Computed values

crystal	symmetry	case	theory	remark	result	lab value
Hf8CN7	P2/m	-	GGA-PBEsol	-	density of states within about 0.4 eV of the Fermi level 0.230 states/eV per atom	-
Mg₂Co₃Ga	P6₃/mmc	(101̄0) slab, slab thickness = 4.2 Å	HSE06 hybrid DFT	-	density of states within about 0.2 eV of the Fermi level 0.264 states/eV per atom; spin polarisation near the Fermi level 40.25 %; largest spin moment on one atom 1.967 μB	-
TlTaSe₃	Pnma	(001) slab, slab thickness = 7.4 Å	HSE06 hybrid DFT	-	ionization potential 5.46 eV	-
In₄NAs₃	Amm2	neutral As vacancy (site 2 of 2), supercell of 32 atoms	SOGGA	-	density of states within about 0.4 eV of the Fermi level 0.131 states/eV per atom	-
Ti₂NbSn	P4/mmm	Hf replacing Ti, substitution level 1/16	PET-OMat-S (machine-learned potential)	-	substitution energy 0.26 eV	-
NbOsSb	F4̄3m	neutral Os interstitial, supercell of 24 atoms	r2SCAN meta-GGA	doubtful: the moment doesn't fit the electron count, so bands are partly filled on this k-mesh	net spin moment of the cell 1.778 μB; largest spin moment on one atom 0.211 μB	-
Mg₃Zn₄S₂Se₅	R3m	neutral Mg vacancy (next to 3 S and 1 Se), supercell of 42 atoms	r2SCAN meta-GGA	doubtful: the moment doesn't fit the electron count, so bands are partly filled on this k-mesh	net spin moment of the cell 1.767 μB; largest spin moment on one atom 0.357 μB	-
Mg₂Rh₂Si	P4/mbm	-	GGA-PBEsol	-	volume 15.8 Å³/atom	-
Re₂SSe₂Te	P1̄	Cr replacing Re (next to 3 Re, 1 S, 3 Se and 2 Te), substitution level 1/12	r2SCAN+D3(BJ)	-	substitution energy -0.02 eV	-
B₅As₃Sb₂	C2	(100) slab, slab thickness = 7.8 Å	r2SCAN+D3(BJ)	-	electron affinity 4.91 eV	-
CuGeNO	Pmc2₁	-	r2SCAN meta-GGA	-	volume 13.2 Å³/atom	-
w-BN	P63mc	In substituting for B, 1 in 36	DFT-LDA	doubtful: it includes the strain energy of another functional's geometry	substitution energy 9.84 eV	-
InAlPSb	Cc	-	PET-OMat-S (machine-learned potential)	-	volume 27.7 Å³/atom	-
Cr₂GaC	R3̄m	(112̄0) slab, slab thickness = 8.5 Å	GGA-PBEsol	-	surface energy 2.56 J/m2	-
YbMnSb₂	P4/nmm	Pb replacing Sb (8-fold site), substitution level 1/16	r2SCAN meta-GGA	doubtful	net spin moment of the cell 1.052 μB	-
Cs₂Cu₂SSe	Amm2	(010) slab, slab thickness = 8.0 Å	HSE06 hybrid DFT	-	electron affinity 2.18 eV	-
AlGeSe	C2/m	-	PET-OMat-S+D3(BJ) (machine-learned potential)	-	bulk modulus 35 GPa	-
Rh5PtAl6	C2/m	Ge substituting for Al (next to 6 Al, 2 Pt and 6 Rh), 1 in 18	r2SCAN meta-GGA	-	lattice constant a 4.126 Å; lattice constant b 12.36 Å; lattice constant c 6.341 Å; mean distance from the doped site to its 14 nearest neighbours 2.780 Å; change in volume per atom 0.371 %	-
Rh5Pt	P4/mmm	-	vdW-DF-cx	-	density of states within about 0.2 eV of the Fermi level 1.435 states/eV per atom	-
AlB2-type YB₂	-	Lu replacing Y, substitution level 1/8	TM	-	density of states within about 0.4 eV of the Fermi level 0.315 states/eV per atom	-
CaMnOS	Cmc2₁	(100) slab, slab thickness = 3.7 Å	HSE06 hybrid DFT	not the ground state	magnetic moment 1.25 μB/atom	-
YScAs	P4/nmm	(100) slab, slab thickness = 6.1 Å	HSE06 hybrid DFT	-	density of states within about 0.2 eV of the Fermi level 0.902 states/eV per atom	-
SrTa4O11	P6322	-	r2SCAN0	-	calculated widest gap near the Fermi level 6.177 eV; calculated gap between filled and empty levels 6.177 eV	-
LuHOSe	P21/m	(010) surface, 3.9 Å film	TASK	-	ionization potential 5.12 eV	-
Zn₂Al₂InMnS₈	C2/m	-	GGA-PBEsol	-	volume 18.5 Å³/atom	-
In₅N₂AsSb₂	Cm	(010) slab, slab thickness = 6.0 Å	HSE06 hybrid DFT	-	calculated smallest direct gap 0.964 eV	-
SrCuGaSi₂	I4̄m2	(100) slab, slab thickness = 8.5 Å	r2SCAN meta-GGA	-	work function 3.59 eV	-
Li₂TiF₆	P3̄1m	-	MS0	-	volume 10.0 Å³/atom	Li2TiF6 (P42/mnm): volume 10.64 Å³/atom (diffraction)
CaNi4Ga6	P-6m2	-	r2SCAN+rVV10	doubtful: it includes the strain energy of another functional's geometry	formation energy -0.42 eV/atom	-
stannite Cu2CdSnSe4	I-42m	Ni substituting for Cu, 1 in 8	r2SCAN+rVV10	-	substitution energy 0.55 eV	-
Hg₃ZnTe₄	R3m	vanadium replacing Zn, substitution level 1/4	SevenNet-0 (machine-learned potential)	-	substitution energy 0.85 eV	-
Zr2Sn	I4/mmm	-	PET-MAD-S 1.6 (machine-learned potential)	-	volume 22.5 Å³/atom	-